AuCu₃InPd in P3m1 / WC (remark: doubtful: it includes the strain energy of another functional's geometry) / formation energy per atom: -0.12 eV atom⁻¹
GePt₃Y in P4mm / r2SCAN / formation energy per atom: -0.99 eV atom⁻¹
Ag2FeCuP2O8 in P-4 / PBEsol / polycrystalline shear modulus in the Voigt-Reuss-Hill approximation: 10.06 GPa / modulus of elasticity (Hill average): 28.54 GPa / C11: 133.5 GPa / C12: 127.1 GPa / C13: 61.62 GPa / C33: 38.74 GPa
ordered RbK₀.₂₅Na₀.₂₅Li₀.₅Te in I4̄2m / HSE06 (remark: doubtful) / hole effective mass (harmonic mean over directions): 1.171 m0
GeO₄Zr in Cmmm / LDA / computed bandgap: 1.42 eV
TiNb4Mo5 in P4/mmm / r2SCAN / volume per atom: 16.5 Å³/atom
Ag₂CdSSnTe₃ in Cc / GW (G₀W₀@HSE06) / computed bandgap: 0.56 eV
ordered In₀.₂₅Ga₀.₂₅Al₀.₅Sb in P222 / r²SCAN+D3(BJ) / computed bandgap: 0.00 eV
BMg₂Pt₄ in Cmmm, -1% isotropic strain within the (001) plane / r²SCAN+SOC / mean density of states in a window of roughly ±0.2 eV centred on E_F: 0.286 states/eV per atom
ordered Mg₀.₂₅Cd₀.₇₅Se in P4̄m2 / PBEsol / volume per atom: 27.6 Å³/atom
ordered Hf₁.₅Ti₂.₅Zn in Amm2 / r2SCAN (remark: doubtful: it relaxed to a cell whose proportions differ from the given one's by over 8%) / mean density of states in a window of roughly ±0.2 eV centred on E_F: 1.208 states/eV per atom
BaLaNO in R3m, -0.8% isotropic strain within the (0001) plane / PBEsol / m_e*: 0.73 m0
InMnRh₂ in P4/mmm / PBEsol / mean density of states in a window of roughly ±0.2 eV centred on E_F: 0.602 states/eV per atom / mean carrier speed at the Fermi energy: 2.968 10⁵ m/s / spin polarisation near the Fermi level: 46.57 % / largest local magnetic moment (spin contribution): 3.654 μB / magnetocrystalline anisotropy energy E_MCA (positive favors an easy axis): 0.018 meV atom⁻¹ / magneto-crystalline anisotropy energy (MAE) per volume (positive values favour an easy axis): 0.194 MJ/m³
FeCoAl2 in P4/mmm / PBEsol / volume per atom: 11.4 Å³/atom
Nb₅Si₄W in P4/mmm / PBEsol / mean density of states in a window of roughly ±0.2 eV centred on E_F: 0.684 states/eV per atom
GaTi₅ in Cmmm / PBEsol / minimum optical phonon frequency ω_min at the Γ point (imaginary modes negative): 153.6 cm^-1
Fe₃S₄ in R3̄m, using the Bi₃S₄ cell parameters / rVV10+SOC / mean density of states in a window of roughly ±0.2 eV centred on E_F: 0.838 states/eV per atom / largest local magnetic moment (spin contribution): 2.653 μB / maximum absolute site-resolved orbital moment m_orb: 0.071 μB; vs experimental value: Fe3S4 (Fd-3m): ordered moment = 3.25 μB (for Fe, on the octahedral site, the larger of the two, at 10 K, by neutron powder diffraction)
CuV3O8 in C2/m, +1% biaxial strain in the (010) plane / SevenNet-l3i5 (machine-learned potential) / strain energy per atom: 0.507 meV atom⁻¹ / mean in-plane stress σ_∥ (positive = tensile): 0.615 GPa
Ca2Cd3Cu2 in C2/m, +1.6% biaxial strain in the (001) plane, other dimensions held / r2SCAN / computed bandgap: 0.00 eV
MnSe₂ in R3̄m / rev-vdW-DF2 / density ρ: 5.822 g/cm³ / average nearest-neighbor distance ⟨d_NN⟩: 2.456 Å / a-axis lattice constant: 3.449 Å / unit cell dimension c: 35.37 Å / mean bond length between the Se site and its 3 nearest neighbours: 2.457 Å
KGaPbS4 in I-4, on the lattice of KGaSnS4 / BEEF-vdW / computed minimum direct band gap: 1.742 eV
F₄MgSr in I4₁/a / r2SCAN / computed minimum direct band gap: 7.663 eV
FeTa₃ in Pm3̄n / HSE06 / volume per atom: 16.0 Å³/atom
ZrTa6Nb2 in P-3m1 / PET-OMat-S (machine-learned potential) / volume per atom: 18.8 Å³/atom
Co₂Fe₃Ni₆Pd in Pmm2 / MACE-MPA-0 (machine-learned potential) / formation energy per atom: -0.06 eV atom⁻¹
Br₅Ca₄Sb in C2/m, [010] axis strained by +3%, remaining dimensions unchanged / r2SCAN / hole effective mass (harmonic mean over directions): 0.653 m0 / strain energy per atom: 4.347 meV atom⁻¹ / uniaxial stress σ (positive in tension): 1.350 GPa
ordered Zr₂FePtSb₀.₅As₁.₅ in C2, -4.5% isotropic strain within the (100) plane / r2SCAN / volume per atom: 17.7 Å³/atom
As₄B₂In₃P in Imm2 / MACE-MPA-0 (machine-learned potential) / volume per atom: 22.1 Å³/atom
BiGa in I4/m, at 1 gigapascals / PBEsol / volume per atom: 24.8 Å³/atom
Ir₇Si₆Y₄ in Im3̄m / HSE06 / formation energy per atom: -1.19 eV atom⁻¹
Xe in Fm3̄m / HLE17 (remark: doubtful: the result may owe much to the strain of another method's geometry) / hole effective mass (harmonic mean over directions): 2.881 m0
NbCo in R-3m / HISS / net magnetization: 0.87 Bohr magnetons per atom